[HSEsol] InGaN2 [Pmc21]: calculated lowest direct bandgap = 1.565 eV [measured: In0.5Ga0.5N (alloy, wurtzite, P63mc): band gap = 1.75 eV (film, 295 K, optical absorption)]
[HISS] trigonal CaZnO2 [P3_121]: calculated lowest direct bandgap = 4.911 eV, orientationally averaged effective hole mass (harmonic average) = 3.009 m_e, modulus of rigidity (Hill average) = 23.40 GPa, polycrystalline Young's modulus (Hill) = 65.83 GPa, C11 = 163.1 GPa, C12 = 134.4 GPa